Computed values

[LDA+U] LiCr2InF8 [I422], +2.4% biaxial strain in the (001) plane: maximum spin magnetic moment on a single atom = 3.779 Bohr magnetons
[RPBE] SiGe9 [Imm2]: average volume per atom = 24.2 A^3/atom
[LDA] tetragonal HfNi12Ga3 [P4/mmm, tetragonal], +1% biaxial strain in the (001) plane: unit-cell edge length a = 3.588 Å, c = 13.74 Å, ρ = 10.25 g/cm³, average nearest-neighbor distance = 2.461 Å, min. Ni–1NN distance = 2.446 Å, maximum distance from Ni to its first-shell neighbors = 2.570 Å
[SCAN] trigonal EuGeN2 [P3m1, trigonal], on the lattice of EuSiN2: Fermi-surface average of vF = 1.407 10⁵ m/s, maximum spin magnetic moment on a single atom = 6.588 Bohr magnetons
[HSE06@PBE] WMoSe4 [Pmma], -0.5% biaxial strain in the (001) plane: calculated direct gap Eg,dir = 1.488 eV; vs measured: unstrained WMoSe4 (alloy, P63/mmc): smallest direct gap 1.56 eV (optical absorption at room temperature)
[r2SCAN] B2 TiPt (remark: doubtful: it includes the strain energy of another functional's geometry): formation energy per atom = -0.84 eV atom⁻¹
[PBEsol] monoclinic GeSi2O6 [C2, monoclinic]: average volume per atom = 13.0 A^3/atom
[RPBE] monoclinic Ru5GeSi2 [P2/m, monoclinic], -2% biaxial strain in the (100) plane (remark: doubtful: the average over energy may be far from the value at the Fermi level itself, and can even change the other way): average DOS within approximately ±0.4 eV of the Fermi level = 0.744 states/eV per atom